{"compound": "Al3PAsSb", "space_group": "P3m1", "method": "MACE-MPA-0 (machine-learned potential)", "remark": "without LO-TO splitting", "maximum zone-center phonon frequency (no LO-TO splitting) [1/cm]": 420}
{"compound": "LaPd2Si3", "space_group": "P6/mmm", "method": "DFT-PBEsol", "remark": "without LO-TO splitting", "maximum zone-center phonon frequency (no LO-TO splitting) [1/cm]": 357}
{"compound": "YPtSb", "space_group": "F-43m", "method": "DFT-PBEsol", "remark": "without LO-TO splitting", "maximum zone-center phonon frequency (no LO-TO splitting) [1/cm]": 185}
{"compound": "VAu7", "space_group": "Fm-3m", "method": "PET-OMat-S (machine-learned potential)", "remark": "without LO-TO splitting", "maximum zone-center phonon frequency (no LO-TO splitting) [1/cm]": 159}
{"compound": "Cd2AuAg", "space_group": "Fm-3m", "system": "on the lattice of Mg2AuAg", "method": "DFT (LDA)", "remark": "without LO-TO splitting", "maximum zone-center phonon frequency (no LO-TO splitting) [1/cm]": 156}
{"compound": "zinc-blende cadmium(II) sulfide", "system": "uniaxial strain ∥ [111]: -1%", "method": "SevenNet-l3i5 (machine-learned potential)", "remark": "without LO-TO splitting", "maximum zone-center phonon frequency (no LO-TO splitting) [1/cm]": 216, "observed": "CdS (F-43m): highest zone-centre phonon 246 cm⁻¹ (film, 4.1 nm, 100 K, in situ resonant Raman)"}
{"compound": "K5AuCO", "space_group": "R3m", "method": "SevenNet-0 (machine-learned potential)", "remark": "without LO-TO splitting", "maximum zone-center phonon frequency (no LO-TO splitting) [1/cm]": 507}
{"compound": "Cd2HgTe3", "space_group": "I-4m2", "system": "-2.4% biaxial strain in (001), no Poisson relaxation", "method": "Stillinger-Weber (force field)", "remark": "without LO-TO splitting", "maximum zone-center phonon frequency (no LO-TO splitting) [1/cm]": 208}
{"compound": "smithsonite (zinc(II) carbonate)", "system": "biaxial ε_∥ = +1.6%, (0001) plane", "method": "DFT-PBEsol", "remark": "without LO-TO splitting", "maximum zone-center phonon frequency (no LO-TO splitting) [1/cm]": 1386, "observed": "unstrained ZnCO3 (R-3c): highest zone-centre phonon 1408 cm⁻¹ (powder, Raman)"}
{"compound": "lanthanum monoselenide", "space_group": "Fm-3m", "system": "cell parameters taken from LaTe", "method": "PET-OMat-S (machine-learned potential)", "remark": "without LO-TO splitting", "maximum zone-center phonon frequency (no LO-TO splitting) [1/cm]": 118}
{"compound": "Sr2TaSnO6", "space_group": "P4/mmm", "method": "MACE-MPA-0 (machine-learned potential)", "remark": "without LO-TO splitting", "maximum zone-center phonon frequency (no LO-TO splitting) [1/cm]": 562}
{"compound": "IrCu2Al3", "space_group": "P4/mmm", "method": "DFT-PBEsol", "remark": "without LO-TO splitting", "maximum zone-center phonon frequency (no LO-TO splitting) [1/cm]": 379}
{"compound": "lithium ferrophosphate", "space_group": "R-3", "method": "PET-OMat-S (machine-learned potential)", "remark": "not the ground state; without LO-TO splitting", "maximum zone-center phonon frequency (no LO-TO splitting) [1/cm]": 1214}
{"compound": "ordered Sc0.75Al0.25N", "space_group": "P4/mmm", "system": "uniaxial strain ∥ [110]: +2.4%", "method": "DFT-PBEsol", "remark": "without LO-TO splitting", "maximum zone-center phonon frequency (no LO-TO splitting) [1/cm]": 750}
{"compound": "α-elemental tin", "method": "PET-MAD-S 1.6 (machine-learned potential)", "remark": "without LO-TO splitting", "maximum zone-center phonon frequency (no LO-TO splitting) [1/cm]": 179, "observed": "Sn (alpha-Sn, diamond structure, Fd-3m): highest zone-centre phonon 197 cm⁻¹ (film, Raman spectroscopy)"}
{"compound": "titanium(IV) selenide", "system": "sheet, biaxial in-plane strain ε = -1.5%", "method": "PET-MAD-S 1.6 (machine-learned potential)", "remark": "without LO-TO splitting", "maximum zone-center phonon frequency (no LO-TO splitting) [1/cm]": 328}